{"formula": "LiScO2", "sg": "P41212", "xc": "rigid-ion Morse (force field)", "shear modulus (Hill average) [GPa]": 17.33, "Young's modulus (Hill average) [GPa]": 48.44, "elastic constant C11 [GPa]": 85.85, "elastic constant C12 [GPa]": 74.83, "elastic constant C13 [GPa]": 67.18, "elastic constant C33 [GPa]": 128.7}
{"formula": "TlCl", "sg": "Fm-3m", "xc": "PET-OMat-S (machine-learned potential)", "volume [Å³/atom]": 34.7, "measured": "TlCl (Pm-3m): volume = 29.68 Å³/atom (diffraction)"}